First-principles data

Compound	Space group	Case	experiment	Theory	Remark	Result
BiO3Sc	Pm-3m	-	-	DFT-PBEsol	-	volumetric mass density 7.673 g/cm³; average nearest-neighbor distance 2.181 angstrom; lattice parameter a 4.028 angstrom; minimum Bi–neighbor distance d_min 2.848 angstrom
MgGeN2	P3m1	-	-	PET-OMat-S (machine-learned potential)	-	Voigt–Reuss–Hill shear modulus 71.47 GPa; polycrystalline Young's modulus (Hill) 180.2 GPa; elastic tensor component C11 229.3 GPa; elastic tensor component C12 89.67 GPa; elastic tensor component C13 51.40 GPa; elastic tensor component C33 285.5 GPa
cubic SrZrO3	Pm-3m	-	-	WC	doubtful	orientationally averaged effective hole mass (harmonic average) 1.211 m_0
alpha-Ga4GeO8	-	(010) in-plane biaxial strain of +2%	-	MACE-MPA-0 (machine-learned potential)	-	strain energy per atom 7.105 meV/atom; mean in-plane stress σ_∥ (positive = tensile) 4.929 GPa
L10 CoPt	-	external pressure of 3 GPa	CoPt (P4/mmm) at ambient pressure: volume = 13.34 Å³/atom (diffraction)	PET-OMat-S (machine-learned potential)	-	cell volume per atom 13.1 Å³/atom
CuLu3S3Te2	P-62m	(10-10) in-plane biaxial strain of +1.5%	-	PBEsol+D3	-	electron effective mass m* 0.59 m_0
FeGeO3	C2/c	(001) in-plane biaxial strain of -1.5%	-	DFT-PBE	-	density of electronic states g(E) within roughly 0.4 eV on either side of the Fermi level 0.171 states/eV per atom; near-E_F spin polarization -95.40 %; largest on-site spin moment 3.373 μ_B; strain energy per atom 0.650 meV/atom; mean in-plane stress σ_∥ (positive = tensile) -0.136 GPa
S3SeTaW	P3m1	-	-	DFT (LDA)	-	density of electronic states g(E) within roughly 0.2 eV on either side of the Fermi level 0.414 states/eV per atom
LuNbO4	Cmmm	-	-	DFT-PBE	-	cell volume per atom 12.9 Å³/atom
Gd3RuRh4	Cmcm	-	-	PBE+U	-	computed lowest unoccupied minus highest occupied band energy on the Brillouin-zone sampling grid (can exceed the band gap, 0 if smaller than 0.1 eV) 0.00 eV
CN2Nb2Ta	Immm	(001) in-plane biaxial strain of +1.5%	-	DFT-PBEsol	-	lattice parameter a 3.165 angstrom; cell length b 4.464 angstrom; c-axis length 9.245 angstrom; volumetric mass density 10.34 g/cm³; average nearest-neighbor distance 2.183 angstrom; smallest first-neighbour distance of tantalum 2.191 angstrom
Co4B3	C2/c	-	-	DFT-PBEsol	-	lattice parameter a 6.241 angstrom; cell length b 4.845 angstrom; c-axis length 7.566 angstrom; volumetric mass density 7.925 g/cm³; average nearest-neighbor distance 1.946 angstrom; cell angle beta (conventional cell) 100.8 degrees
yuanjiangite (AuSn)	-	uniaxial strain ∥ [1-100]: +2%	unstrained AuSn (B8_1, P63/mmc): band gap = 0 eV (a metal, no gap)	DFT-PBE	-	computed E_gap 0.00 eV
ClPRb4	P-6m2	-	-	PBE+D3(BJ)	-	heat of formation -0.77 eV per atom
VTiSi2	Cmmm	-	-	PET-OMAD-S (machine-learned potential)	-	B_0 152 GPa
Co6Ge6Ta	P6/mmm	uniaxial strain ∥ [1-100]: -2%	-	DFT-PBE	-	lattice parameter a 4.953 angstrom; c-axis length 7.781 angstrom; volumetric mass density 9.624 g/cm³; average nearest-neighbor distance 2.450 angstrom; smallest first-neighbour distance of tantalum 2.606 angstrom; maximum first-shell bond length around tantalum 3.183 angstrom
O6SnSr2Ti	Fm-3m	same cell size and shape as Ba2TiSnO6	-	vdW-DF-C09	-	computed E_gap 2.58 eV
NiAs	F-43m	-	NiAs (P63/mmc): formation enthalpy = -73.291 kJ/mol (single crystal, 298.15 K)	DFT-r2SCAN	-	heat of formation 0.04 eV per atom
ordered Mg0.5Zn0.5O	R-3m	-	Mg0.5Zn0.5O (alloy, P63mc): band gap = 4.5 eV (film)	HSE06@PBE	-	computed direct band gap 4.873 eV
AlO3Sc	R32	(10-10) in-plane biaxial strain of -0.75%	unstrained AlO3Sc (Pnma): volume = 9.30 Å³/atom (293 K, diffraction)	PET-OMAD-S (machine-learned potential)	-	cell volume per atom 10.0 Å³/atom
ORbSeY	Pmm2	-	-	HSE06@PBE	-	computed E_gap 1.66 eV
GaTe	-	2D form	-	DFT-r2SCAN	-	valence band maximum below the vacuum level 5.52 eV
ordered Hf0.5Ti0.5O2	P-4m2	-	Hf0.5Ti0.5O2 (Pbcn): density = 7.21 g/cm³	DFT-PBEsol	-	lattice parameter a 3.477 angstrom; c-axis length 5.118 angstrom; volumetric mass density 7.792 g/cm³; average nearest-neighbor distance 1.987 angstrom
PtCu2Al	R-3m	-	-	DFT-PBEsol	-	cell volume per atom 13.3 Å³/atom